Calculated properties

DFT (PBEsol) run on Pd2ZrMg (Cmmm, orthorhombic), under biaxial strain of +1.5% in the (100) plane finished: average DOS within approximately ±0.2 eV of the Fermi level = 0.638 states/eV per atom, strain energy E_s = 3.475 meV atom⁻¹, average of the two in-plane principal stresses (tension taken as positive) = 2.094 GPa
HISS run on CoFeCaC2 (I-4m2, tetragonal) finished: calculated band gap = 0.00 eV
r²SCAN-L run on Mo3VB4 (Cmc21, orthorhombic), Cmc21-type order, 40% pairs of dissimilar atoms (remark: doubtful: it includes the strain energy of another functional's geometry) finished: heat of formation = -0.54 eV per atom
DFT-LDA run on Fe2CuNb3 (P4/mmm, tetragonal) finished: average DOS within approximately ±0.2 eV of the Fermi level = 0.987 states/eV per atom, spin polarization near the Fermi level = 36.65 %, highest spin magnetic moment among all atomic sites = 1.196 μB
LAK run on Ti4CuAl (P4/mmm), +1.5% biaxial strain in the (110) plane finished: average DOS within approximately ±0.2 eV of the Fermi level = 0.783 states/eV per atom
HSE06 hybrid DFT run on orthorhombic W3In2O12, under biaxial strain of +3% in the (001) plane finished: length of lattice vector a = 14.01 Å, unit-cell edge length b = 10.01 Å, lattice parameter c = 9.544 Å, D_calc = 4.831 g cm⁻³, mean nearest-neighbour distance = 1.809 Å, shortest O–neighbor distance in the first coordination shell = 1.764 Å; vs expt.: W3In2O12 (Pbcn): a = 13.382, b = 9.614, c = 9.713 Å (diffraction, on the paper's own axes)
SevenNet-l3i5 (machine-learned potential) run on CuCrBa4F12 (C2/m, monoclinic) finished: mean atomic volume = 16.7 Å^3/atom
r2SCAN meta-GGA run on SnIn6Sr2 (P-3m1, trigonal) (remark: doubtful) finished: average DOS within approximately ±0.2 eV of the Fermi level = 0.434 states/eV per atom